tetragonal Rh4Pt5Zn (space group P4/mmm, tetragonal) was studied in r2SCAN meta-GGA (remark: doubtful: it includes the strain energy of another functional's geometry), where its formation enthalpy equals -0.12 eV per atom.

monoclinic CsThS2F (space group P2_1/m, monoclinic) was studied in HSE06 hybrid DFT, where its formation enthalpy equals -2.53 eV per atom.

Sr2ZnO2I2 (space group I4/mmm) was studied in DFT-LDA (remark: doubtful: it includes the strain energy of another functional's geometry), where its formation enthalpy equals -2.29 eV per atom.

trigonal In2Ga2P3As (space group P3m1, trigonal) was studied in GGA-PBEsol, where its formation enthalpy equals -0.24 eV per atom.

Within PET-OMat-S (machine-learned potential), tetragonal Ti4MoN4 (space group I4/m, tetragonal) is found to have a formation enthalpy of -1.49 eV per atom.

orthorhombic CuAsTe3 (space group Cmc2_1, orthorhombic) was studied in GGA-PBEsol, where its formation enthalpy equals 0.04 eV per atom.

BiInSe3 (space group Pnma) was studied in PET-MAD-S 1.6 (machine-learned potential), where its formation enthalpy equals -0.56 eV per atom.

Cs2PtF6 (space group P-3m1) was studied in r2SCAN meta-GGA, where its formation enthalpy equals -2.40 eV per atom.

Within r2SCAN meta-GGA, orthorhombic chromium pentafluoride (space group Pbcm, orthorhombic) (remark: doubtful: it includes the strain energy of another functional's geometry) is found to have a formation enthalpy of -2.42 eV per atom. In the lab, CrF5 (Pbcm) shows a formation enthalpy of -1244 kJ/mol (give or take 0.021, at 298 K, from gas-phase and heterogeneous equilibria).

monoclinic Ca4Mg2As2BiSb (space group Cm, monoclinic) was studied in r2SCAN meta-GGA, where its formation enthalpy equals -1.12 eV per atom.

Within r²SCAN+D3(BJ), orthorhombic Pd2AuCu2 (space group Cmcm, orthorhombic) is found to have a formation enthalpy of -0.13 eV per atom.

Within vdW-DF, orthorhombic ZrTi2V6Mn3 (space group Immm, orthorhombic) is found to have a formation enthalpy of -0.10 eV per atom.

Within r2SCAN meta-GGA, monoclinic Cs2NH5 (space group Cm, monoclinic) is found to have a formation enthalpy of -0.29 eV per atom.

Within r²SCAN+rVV10, rhombohedral In3AlPSb3 (space group R3m, rhombohedral) (remark: doubtful: it includes the strain energy of another functional's geometry) is found to have a formation enthalpy of -0.20 eV per atom.

orthorhombic KLa2MnO5 (space group Immm, orthorhombic) was studied in r²SCAN+rVV10, where its formation enthalpy equals -2.94 eV per atom.

Within AM05, RhPt3Zn4 (space group P4/mmm) (remark: doubtful: it includes the strain energy of another functional's geometry) is found to have a formation enthalpy of -0.52 eV per atom.

Within r²SCAN+D4, a 2D sheet of orthorhombic lanthanum iodide (space group Cmcm, orthorhombic) (layer count 1) is found to have a formation enthalpy of -1.99 eV per atom.

monoclinic Co2PtNi8 (space group C2/m, monoclinic) was studied in r2SCAN meta-GGA, where its formation enthalpy equals -0.03 eV per atom.

Within r2SCAN meta-GGA, monoclinic V5Mo2 (space group C2/m, monoclinic) is found to have a formation enthalpy of -0.09 eV per atom.

Within WC, hexagonal Zr4GeC2S (space group P-6m2, hexagonal) (remark: doubtful: it includes the strain energy of another functional's geometry) is found to have a formation enthalpy of -1.25 eV per atom.

Within r²SCAN+SOC, tetragonal MgZr2Mo (space group P4/mmm, tetragonal) is found to have a formation enthalpy of -0.02 eV per atom.

Within HSE06 hybrid DFT, monoclinic lithium platinate (space group C2/m, monoclinic) (remark: doubtful: it includes the strain energy of another functional's geometry) is found to have a formation enthalpy of -1.38 eV per atom.

Within r²SCAN+rVV10, orthorhombic CoGa2 (space group Cmcm, orthorhombic) is found to have a formation enthalpy of -0.16 eV per atom.

monoclinic Zr2NiGe2 (space group C2/m, monoclinic) was studied in GGA-PBEsol, where its formation enthalpy equals -0.88 eV per atom.